First-principles data

Task: estimate the DFT-PBEsol result for trigonal SrBi2O6 (P-31m).
Answer: orientationally averaged electronic relative permittivity εr,∞ 4.456 and long-wavelength index of refraction (isotropic average) 2.111

Task: estimate the hybrid DFT (HSE06) result for tetragonal BaIr2Si2 (I4/mmm) (using the BaCo2Si2 cell parameters).
Answer: mean density of states in a window of roughly ±0.2 eV centred on EF 0.209 states/eV per atom

Q: What does DFT (r2SCAN) give for monoclinic La4S2TeSeH4 (C2/m)?
A: The ΔHf is -1.73 eV/atom.

Task: estimate the DFT (LDA) result for orthorhombic PbGa2Te4 (Cccm).
Answer: volume 30.0 Å³ per atom

Task: estimate the r²SCAN+SOC result for Ba2Al7Sn (P-4m2) (on the lattice of Ba2Al7Ge).
Answer: mean density of states in a window of roughly ±0.2 eV centred on EF 0.222 states/eV per atom

Q: What does M06-HF give for MgZnO2 (R3m)?
A: The theoretical energy band gap is 10.97 eV.
In experiments on MgZnO2 (alloy, P63mc), the band gap is 4.5 eV (film).

Q: What does PET-OMat-S (machine-learned potential) give for rhombohedral Co2NiSn2 (R3m)?
A: The volume is 14.9 Å³ per atom.

Task: estimate the r²SCAN+D3(BJ) result for trigonal GeInSbSe (P3m1).
Answer: crystal density 5.440 g/cm^3, average nearest-neighbour interatomic distance 2.632 Å, unit cell dimension a 4.076 Å and ⟨d⟩ from the In site to its 4 NNs 2.642 Å